When MgTaRuIr (space group F-43m) is calculated with DFT-HSE06, the V/N is 15.0 Å³ per atom. When W4SiC (space group P4/mcc) is calculated with PET-MAD-S 1.6 (machine-learned potential), the V/N is 13.2 Å³ per atom. Experiment gives Li3TaO4 (C2/c) a volume of 9.39 Å³/atom (diffraction). We ran DFT-HSE06 on Li3TaO4 (space group I-43m) and found that its V/N is 9.3 Å³ per atom. We ran r2SCAN+SOC on Ti3SiGe (space group Cmcm) and found that its V/N is 16.6 Å³ per atom. We ran GFN1-xTB (tight binding) on Ru9Al (space group P-6m2) (-0.5% biaxial strain in the (11-20) plane) and found that its V/N is 13.8 Å³ per atom. When MnAl (space group Pm-3m) (+0.5% biaxial strain in the (110) plane) is calculated with SevenNet-l3i5 (machine-learned potential), the V/N is 12.9 Å³ per atom. When Fe6AlGe2 (space group P-62m) is calculated with DFT-PBEsol, the V/N is 11.8 Å³ per atom. We ran PET-OMat-S (machine-learned potential) on Ni3Sb4 (space group C2/m) (at 2.5 GPa) and found that its V/N is 18.4 Å³ per atom. We ran PET-MAD-S 1.6 (machine-learned potential) on GaSc3N4 (space group Imm2) and found that its V/N is 12.8 Å³ per atom. When CoNiCu4Al4 (space group Cm) (-1% uniaxial strain along [001]) is calculated with DFT-r2SCAN, the V/N is 12.9 Å³ per atom. We ran DFT-r2SCAN on Pb3SnSe2Te2 (space group P4/mmm) (+1.5% uniaxial strain along [110]) and found that its V/N is 32.1 Å³ per atom. We ran r2SCAN-L on Zr6RuTeSe (space group P-6) and found that its V/N is 20.9 Å³ per atom. Experiment gives unstrained K4HgP2 (R-3m) a volume of 35.78 Å³/atom (diffraction). We ran DFT (LDA) on K4HgP2 (space group R-3m) (+1% biaxial strain in the (11-20) plane) and found that its V/N is 33.5 Å³ per atom. When Ta2Nb7 (space group C2/m) (at 4 GPa) is calculated with r2SCAN+rVV10, the V/N is 17.5 Å³ per atom. We ran LAK on MgMnNi2N (space group P4/mmm) (remark: doubtful) and found that its V/N is 12.1 Å³ per atom. When MnNiSn (space group P6_3/mmc) is calculated with MACE-MPA-0 (machine-learned potential), the V/N is 15.4 Å³ per atom. In the lab, P2O3 (P21/m) shows a volume of 16.60 Å³/atom (diffraction). When P2O3 (space group Cmc21) is calculated with DFT-r2SCAN, the V/N is 15.6 Å³ per atom. When MnRu4CuGa2 (space group P4/mmm) is calculated with DFT (LDA), the V/N is 12.6 Å³ per atom. When Ag4Zn5Al (space group P4/mmm) is calculated with DFT-PBEsol, the V/N is 15.2 Å³ per atom. We ran PET-OMat-S+D3(BJ) (machine-learned potential) on TiPt2S5Se (space group Cm) (+1.5% uniaxial strain along [100]) and found that its V/N is 18.5 Å³ per atom. We ran DFT-r2SCAN on Mn6BGe2 (space group P-62m) (+1.5% uniaxial strain along [11-20]) and found that its V/N is 12.9 Å³ per atom. We ran DFT-PBEsol on Ba2PdHg3Ga4 (space group P-4m2) and found that its V/N is 23.5 Å³ per atom. When RhPtAl2 (space group Fm-3m) is calculated with SCAN+rVV10, the V/N is 13.4 Å³ per atom. We ran DFT-r2SCAN on Sn5Ge2Si3 (space group R3m) and found that its V/N is 27.8 Å³ per atom.